Q: What does r2SCAN+rVV10 give for KPtGe2As (I4mm, #107)?
A: The volume is 20.7 Å³/atom.

Q: What does r²SCAN give for Pd3ThSe4 (Pm-3n)?
A: The volume is 21.8 Å³/atom.

Task: estimate the PBE result for NiPdAl2 (Fm-3m).
Answer: volume 13.4 Å³/atom

Experimentally, Cu2ZnSiS4 (Pmn21) has a volume of 18.26 Å³/atom (296 K, diffraction).
Q: What does r²SCAN give for wurtz-kesterite Cu2ZnSiS4?
A: The volume is 17.9 Å³/atom.